Computed values

Calculations on Nb3WSi2 (space group C2) with LDA yield a mean density of states in a window of roughly ±0.4 eV centred on EF of 0.733 states/eV per atom.
With r²SCAN+D3(BJ), we obtain for cubic ZnS (remark: doubtful: it includes the strain energy of another functional's geometry) a ΔE (vs. P63mc phase) of -0.32 meV per atom.
With r²SCAN, we obtain for ordered Ge0.75Si0.25O2 (space group P2/m) a formation energy of -2.11 eV/atom.
Calculations on SiC (space group P6_3/mmc) with GGA-PBE yield a mean density of states in a window of roughly ±0.2 eV centred on EF of 0.118 states/eV per atom.
Calculations on V4AlC3 MAX phase with GGA-PBE yield a formation energy of -0.54 eV/atom.
Calculations on Pt2Pd2GeSi3 (space group Pm) (-1% biaxial strain in the (001) plane) with GGA-PBE yield a longest center-to-vertex distance in the Si coordination polyhedron of 2.876 angstrom and an εzz (z normal to the (001) plane) of 1.155 %.
Calculations on ordered In0.2Al0.8N (space group R-3m) ((0001)-plane biaxial strain: -1.5%) with AM05 yield a calculated minimum direct band gap of 3.215 eV. When In0.2Al0.8N (alloy, P63mc) is measured, the band gap is 4.44 eV (film, in the basal plane, 300 K, spectroscopic ellipsometry).
With revPBE, we obtain for AuNiPdSn (space group P3m1) (remark: doubtful) a mean density of states in a window of roughly ±0.2 eV centred on EF of 0.643 states/eV per atom.